CdMg₂GeO₄ [Cm]
functional: LDA
remark: doubtful: it includes the strain energy of another functional's geometry
E_form: -1.72 eV per atom

Al₃S₄ [P4̄3m]
functional: HISS
density of electronic states g(E) within roughly 0.2 eV on either side of the Fermi level: 0.267 states/eV per atom

GaCd₂AgO₄ [C2]
functional: MACE-MPA-0 (machine-learned potential)
energy relative to the ordered I4̄2m structure: 23.30 meV per atom

Ga₂GeO [I4̄2d]
functional: r²SCAN
mass density: 5.560 g cm⁻³
average nearest-neighbour interatomic distance: 2.160 Å
unit cell dimension a: 5.067 Å
lattice constant c: 10.61 Å
average distance from the Ga site to its 2 nearest neighbors: 2.079 Å

BiInAgCo [Pmn2₁]
functional: GGA-PBEsol
density of electronic states g(E) within roughly 0.2 eV on either side of the Fermi level: 0.568 states/eV per atom

C20H8N2S4 [P21], at 6 GPa
functional: r2SCAN+D3(BJ)
mean atomic volume: 9.6 Å³ per atom
experimental value: C20H8N2S4 (P21) at ambient pressure: volume 12.16 Å³/atom (298 K, diffraction)

Sn₂Cd₂SiO₈ [C2/m], at 7.5 gigapascals
functional: r²SCAN
remark: doubtful
harmonic average of the effective mass of holes over crystal directions: 1.875 m₀

NiPbC₂O₆ [R3̄m], at 7.5 gigapascals
functional: GGA-PBEsol
harmonic average of the effective mass of holes over crystal directions: 2.901 m₀
maximum site-projected spin moment: 1.581 Bohr magnetons

marcasite-type NiAs₂, (001) in-plane biaxial strain of +0.75%
functional: r²SCAN
distance from Ni to its farthest first-shell neighbor: 2.389 Å
lattice strain perpendicular to the (001) planes: -0.783 %

Ba2PdIn7 [P-4m2]
functional: r²SCAN
remark: doubtful
density of electronic states g(E) within roughly 0.2 eV on either side of the Fermi level: 0.373 states/eV per atom

In2Ga2AsSb3 [P3m1]
functional: r²SCAN
polycrystalline shear modulus in the Voigt-Reuss-Hill approximation: 25.78 GPa
Young's modulus (Voigt–Reuss–Hill average): 65.77 GPa
elastic tensor component C11: 82.70 GPa
elastic tensor component C12: 33.79 GPa
elastic tensor component C13: 24.58 GPa
elastic tensor component C33: 109.0 GPa

In₂PSb [P3m1]
functional: GGA-PBEsol
compression modulus: 51 GPa

Fe2CoPd3 [P2/m]
functional: LDA
E_form: 0.04 eV per atom

La₂Ba₂O₅ [P2₁/c], (001) in-plane biaxial strain of +1.5%
functional: PBE0
calculated E_g: 6.00 eV

Tl₃ZnAsSe₄ [P1]
functional: PET-MAD-S 1.6+D3(BJ) (machine-learned potential)
mean atomic volume: 28.3 Å³ per atom

LaGaSbBi [C2221]
functional: GGA-PBEsol
E_form: -0.67 eV per atom

NiFe₂Hf₃ [I4/mmm], ordered I4/mmm structure with 67% unlike-atom pairs
functional: HSE
remark: doubtful: it includes the strain energy of another functional's geometry
energy relative to the ordered P4/mmm structure: 13.85 meV per atom

CoZnMg₂F₈ [P1̄]
functional: PET-OMat-S (machine-learned potential)
mean atomic volume: 11.8 Å³ per atom

IrBa [R3̄m]
functional: HSE
density of electronic states g(E) within roughly 0.2 eV on either side of the Fermi level: 0.919 states/eV per atom
average Fermi velocity: 4.291 10⁵ m/s

C₃Si [Pmma], (001) in-plane biaxial strain of +3%
functional: r2SCANh
calculated E_g: 1.60 eV

Mn6RuPd [Pm-3], on the lattice of V6RuPd
functional: r²SCAN
remark: doubtful
density of electronic states g(E) within roughly 0.2 eV on either side of the Fermi level: 0.867 states/eV per atom
spin polarization near E_F: -7.45 %
maximum site-projected spin moment: 3.527 Bohr magnetons

BiAg₂ScS₄ [P2/m]
functional: GGA-PBEsol
longitudinal wave velocity of the polycrystalline aggregate: 4.082 km/s
polycrystalline shear wave velocity: 1.746 km/s
Debye characteristic temperature from elastic data: 216.6 K

Pb₅CoGd [P4/mmm]
functional: r²SCAN
magnetic moment: 1.20 Bohr magnetons per atom

Sr6CSeCl6 [P4/mmm]
functional: r²SCAN
mass density: 3.278 g cm⁻³
average nearest-neighbour interatomic distance: 2.862 Å
unit cell dimension a: 5.939 Å
lattice constant c: 11.91 Å
average distance from the Se site to its 6 nearest neighbors: 3.102 Å

TiS [P6̄m2]
functional: PBEsol+DMFT
max. long-lived d moment (PM state): 0.041 Bohr magnetons
largest instantaneous d-shell magnetic moment: 1.580 Bohr magnetons
mass enhancement m*/m: 1.198

K3Mg2F7 [I4/mmm]
functional: PET-MAD-S 1.6 (machine-learned potential)
compression modulus: 63 GPa

BaSiO₃ [R3̄m], +1.5% (0001) biaxial strain, out-of-plane dimension fixed
functional: r²SCAN
harmonic average of the effective mass of holes over crystal directions: 1.862 m₀
half-trace of the in-plane stress tensor (compression negative): 5.205 GPa

Al2SeSCl2 [Pm], -2.4% uniaxial strain along [010]
functional: TASK
remark: doubtful
effective mass of electrons: 0.48 m₀

Au₂PtLa [C2/c]
functional: r²SCAN
E_form: -0.87 eV per atom

LiCrS2 [P-3m1], on the lattice of LiCrSe2
functional: GGA-PBEsol
average nearest-neighbour interatomic distance: 2.537 Å
average distance from the S site to its 6 nearest neighbors: 2.616 Å

C50H48N6S2 [P-1]
functional: rVV10
mass density: 1.293 g cm⁻³
average nearest-neighbour interatomic distance: 1.154 Å
unit cell dimension a: 9.505 Å
lattice parameter b: 10.70 Å
lattice constant c: 11.16 Å
mean first-shell distance at the S site: 1.671 Å

GaAlSSe₂ [Cm], ordered Cm structure with 57% unlike-atom pairs
functional: HSEsol
remark: doubtful: it includes the strain energy of another functional's geometry
energy relative to the ordered Cc structure: -1.032 meV per atom